PBEsol run on alpha-elemental boron [R-3m, no. 166] finished: cell volume per atom = 7.1 Å³/atom [measured: volume 7.32 Å³/atom (diffraction)]
LDA (VWN) run on FeIr2Zn [P4/mmm, no. 123] (remark: not the ground state) finished: net magnetic moment μ = 0.32 μB per atom
PBEsol run on TlUF6 [R-3, no. 148] finished: formation energy from the elements = -3.10 eV atom⁻¹
GW (G0W0@PBE) run on Ca3Ga2O6 [I4/mmm] (remark: doubtful: the differences between the cells may be largely numerical noise or rounding) finished: calculated direct gap Eg,dir = 4.042 eV
r2SCAN run on Ti2CrIr2CuGa2 [Fmm2] finished: cell volume per atom = 14.0 Å³/atom
PBEsol run on Ca2TiSe4 [Cmmm, no. 65] finished: extinction coefficient κ (λ = 193 nm) = 1.728
PET-MAD-S 1.6 (machine-learned potential) run on ZrTaAg8 [C2/m, no. 12] finished: formation energy from the elements = 0.10 eV atom⁻¹
PBEsol run on NbCo2 [P6_3/mmc, no. 194], +0.8% isotropic strain within the (0001) plane finished: cell parameter a = 4.749 Å, unit-cell parameter c = 7.605 Å, density = 9.424 g/cm3, average nearest-neighbor distance ⟨dNN⟩ = 2.480 Å, minimum first-shell distance around Co = 2.345 Å, longest Co bond length in the first coordination shell = 2.404 Å